Computed values

When a Ga dopant on a Hg site (GaHg) (next to 4 Te) in CdHg2STe2 (Imm2, orthorhombic) (substituted fraction x = 1/10) is calculated with r2SCAN, the a-axis lattice constant is 4.475 angstrom, the b lattice parameter is 4.521 angstrom, the c lattice constant is 18.89 angstrom, the average nearest-neighbor distance at the 4-coordinate dopant site is 2.663 angstrom and the change in cell volume per atom is -0.331 %.
When InGa6Sb7 (R3m, rhombohedral) is calculated with r2SCAN, the a-axis lattice constant is 4.379 angstrom and the c lattice constant is 75.18 angstrom.
We ran r2SCAN on monoclinic Ga2S3 (Cc) and found that its a-axis lattice constant is 11.23 angstrom, its b lattice parameter is 6.449 angstrom, its c lattice constant is 7.057 angstrom, its D_calc is 3.574 g/cm3, its mean NN distance is 2.247 angstrom and its lattice angle β of the conventional cell is 121.1 deg. Measurements on it find a = 11.127, b = 6.412, c = 7.038 Å (monoclinic alpha'-Ga2S3, 300 K, powder XRD, on the paper's own axes) and a density of 3.65 g/cm³ (298 K).
We ran PBEsol on CoNiSi4 (Pmmn, orthorhombic) and found that its a-axis lattice constant is 3.767 angstrom, its b lattice parameter is 5.341 angstrom and its c lattice constant is 7.545 angstrom.
When Y substituting for Bi in rhombohedral BiAlO3 (R3c) (1 in 8) is calculated with PBEsol, the a-axis lattice constant is 5.348 angstrom, the c lattice constant is 13.17 angstrom, the average nearest-neighbor distance at the 6-coordinate dopant site is 2.359 angstrom and the change in cell volume per atom is -1.236 %.
We ran HSE06 on a Lu dopant on a Sc site (LuSc) in a sheet of ScOBr (substituted fraction x = 1/8) and found that its a-axis lattice constant is 3.579 angstrom, its b lattice parameter is 3.966 angstrom, its thickness between the outermost atoms is 5.908 angstrom, its average nearest-neighbor distance at the 4-coordinate dopant site is 2.216 angstrom and its relative variation of the area per atom is 1.163 %.
When BaMnF4 (Cmc2_1, orthorhombic) is calculated with HSE06 (remark: not the ground state), the a-axis lattice constant is 4.229 angstrom, the b lattice parameter is 15.31 angstrom, the c lattice constant is 6.016 angstrom, the D_calc is 4.574 g/cm3, the mean NN distance is 2.184 angstrom and the minimum atomic pair distance r_min is 2.071 angstrom. Experimentally, it has a = 4.219, b = 15.098, c = 6.001 Å (245 K, diffraction, on the paper's own axes) and a density of 4.59 g/cm³.
When a Ru dopant on a Ti site (RuTi) in TiS3 (P2_1/m, monoclinic) (substituted fraction x = 1/8) is calculated with r²SCAN+rVV10, the a-axis lattice constant is 5.059 angstrom, the b lattice parameter is 3.375 angstrom, the c lattice constant is 8.881 angstrom, the average nearest-neighbor distance at the 8-coordinate dopant site is 2.527 angstrom and the change in cell volume per atom is 1.169 %.
We ran PBEsol on a Co dopant on a Zn site (CoZn) in Mn2RuZnN (P4/mmm, tetragonal) (substituted fraction x = 1/8) and found that its a-axis lattice constant is 3.767 angstrom, its c lattice constant is 3.973 angstrom, its average nearest-neighbor distance at the 12-coordinate dopant site is 2.662 angstrom and its change in cell volume per atom is -0.327 %.
We ran HSE06 on stillwellite-type PbBPO5 and found that its a-axis lattice constant is 6.953 angstrom and its c lattice constant is 6.882 angstrom. Experimentally, PbBPO5 (P3121) has a = 6.851, c = 6.821 Å (diffraction).
We ran r2SCAN on MnRu3Ga2 (P2/m, monoclinic) and found that its a-axis lattice constant is 4.226 angstrom, its b lattice parameter is 3.016 angstrom, its c lattice constant is 6.662 angstrom, its D_calc is 10.26 g/cm3, its mean NN distance is 2.571 angstrom and its avg. distance from Ru to its 8 NNs is 2.593 angstrom.
We ran r2SCAN on Zn2HfO4 (C2/m, monoclinic) and found that its a-axis lattice constant is 11.03 angstrom, its b lattice parameter is 3.248 angstrom and its c lattice constant is 5.210 angstrom.
We ran PBEsol on CaFeSn3 (I4mm) and found that its a-axis lattice constant is 4.718 angstrom, its c lattice constant is 10.56 angstrom, its D_calc is 6.385 g/cm3, its mean NN distance is 2.640 angstrom and its minimum atomic pair distance r_min is 2.411 angstrom.
We ran r2SCAN on Y3Co2Ni (P4/mmm, tetragonal) and found that its a-axis lattice constant is 3.391 angstrom, its c lattice constant is 10.10 angstrom, its D_calc is 6.340 g/cm3, its mean NN distance is 2.917 angstrom and its minimum atomic pair distance r_min is 2.904 angstrom.
When a Ta dopant on an Y site (TaY) in YIr2 (P6_3/mmc, hexagonal) (25% Ta-doped) is calculated with r2SCAN, the a-axis lattice constant is 5.273 angstrom, the c lattice constant is 8.664 angstrom, the average nearest-neighbor distance at the 16-coordinate dopant site is 3.124 angstrom and the change in cell volume per atom is -2.369 %.
When RbCd4P2As (R-3m, rhombohedral) is calculated with r2SCAN, the a-axis lattice constant is 4.413 angstrom and the c lattice constant is 37.17 angstrom.
When a thin film exposing the (10-10) face of Mn2Fe3Al4 (approximately 14 Å thick, indexed in the unit cell of the ordered structure) is calculated with PBEsol, the a-axis lattice constant is 4.075 angstrom, the b lattice parameter is 7.405 angstrom, the mean NN distance is 2.390 angstrom and the thickness between the outermost atoms is 12.99 angstrom.
When a F dopant on an O site (FO) in BaAuO2 (P6_3/mmc, hexagonal) (substituted fraction x = 1/16) is calculated with r2SCAN, the a-axis lattice constant is 4.234 angstrom, the c lattice constant is 12.03 angstrom, the mean dopant–nearest-neighbour distance is 2.058 angstrom and the change in cell volume per atom is 0.409 %.
When a C dopant on a N site (CN) in MgCoNi2N (P2/m, monoclinic) (substituted fraction x = 1/6) is calculated with r2SCAN, the a-axis lattice constant is 3.739 angstrom, the b lattice parameter is 3.809 angstrom, the c lattice constant is 3.808 angstrom, the average nearest-neighbor distance at the 6-coordinate dopant site is 1.897 angstrom and the change in cell volume per atom is 0.192 %.
We ran r2SCAN on NbSi4C5 (I-4m2) and found that its a-axis lattice constant is 3.125 angstrom and its c lattice constant is 22.79 angstrom.
We ran r²SCAN+D3(BJ) on a Sb dopant on a Te site (SbTe) (site 4 of 5) in Pt5S2Se3Te5 (P3m1, trigonal) (substituted fraction x = 1/15) and found that its a-axis lattice constant is 3.872 angstrom, its c lattice constant is 25.12 angstrom, its average nearest-neighbor distance at the 3-coordinate dopant site is 2.645 angstrom and its change in cell volume per atom is -0.528 %.
We ran PBEsol on Rh2O3(II)-type Al2O3 and found that its a-axis lattice constant is 7.030 angstrom, its b lattice parameter is 4.812 angstrom and its c lattice constant is 4.950 angstrom.
We ran r2SCAN on CoPtNi3Al3 (P4mm) and found that its a-axis lattice constant is 2.832 angstrom and its c lattice constant is 11.83 angstrom.
We ran r²SCAN+D3(BJ) on HfTaSnS6 (P3m1) and found that its a-axis lattice constant is 3.552 angstrom and its c lattice constant is 17.72 angstrom.
We ran HSE06 on a C dopant on a N site (CN) in Na5MoNO4 (Cmcm, orthorhombic) (substituted fraction x = 1/4) and found that its a-axis lattice constant is 9.818 angstrom, its b lattice parameter is 5.815 angstrom, its c lattice constant is 10.66 angstrom, its mean dopant–nearest-neighbour distance is 1.848 angstrom and its change in cell volume per atom is 0.702 %.
When Co substituting for Rh in Mn3RhN (P-4m2) (1 in 8) is calculated with r2SCAN, the a-axis lattice constant is 3.942 angstrom, the c lattice constant is 3.884 angstrom, the average nearest-neighbor distance at the 12-coordinate dopant site is 2.776 angstrom and the change in cell volume per atom is -0.212 %.
When Al2B2PAs3 (P1, triclinic) is calculated with r2SCAN, the a-axis lattice constant is 3.630 angstrom, the b lattice parameter is 6.430 angstrom, the c lattice constant is 6.925 angstrom, the D_calc is 3.929 g/cm3, the mean NN distance is 2.163 angstrom and the avg. distance from As to its 4 NNs is 2.274 angstrom.
We ran r2SCAN on Cs2TaI6 (Fm-3m, cubic) and found that its a-axis lattice constant is 11.66 angstrom.
We ran r2SCAN on a Si dopant on a Nb site (SiNb) in L12 NbRu3 (12.5% Si-doped) and found that its a-axis lattice constant is 3.859 angstrom, its average nearest-neighbor distance at the 12-coordinate dopant site is 2.665 angstrom and its change in cell volume per atom is -1.042 %.
When Bi substituting for Ge in SrMgGe (Pnma) (1 in 8) is calculated with r2SCAN, the a-axis lattice constant is 7.837 angstrom, the b lattice parameter is 4.619 angstrom, the c lattice constant is 8.810 angstrom, the average nearest-neighbor distance at the 9-coordinate dopant site is 3.261 angstrom and the change in cell volume per atom is 3.130 %.
When an Y dopant on a Hf site (YHf) in ferroelectric orthorhombic HfO2 (6.25% Y-doped) is calculated with r2SCAN, the a-axis lattice constant is 5.249 angstrom, the b lattice parameter is 5.064 angstrom, the c lattice constant is 5.090 angstrom, the average nearest-neighbor distance at the 7-coordinate dopant site is 2.277 angstrom and the change in cell volume per atom is 1.329 %.
We ran r2SCAN on Sr2AlO4 (I4/mmm, tetragonal) and found that its a-axis lattice constant is 3.785 angstrom, its c lattice constant is 12.52 angstrom, its D_calc is 4.927 g/cm3, its mean NN distance is 2.086 angstrom and its minimum atomic pair distance r_min is 1.893 angstrom.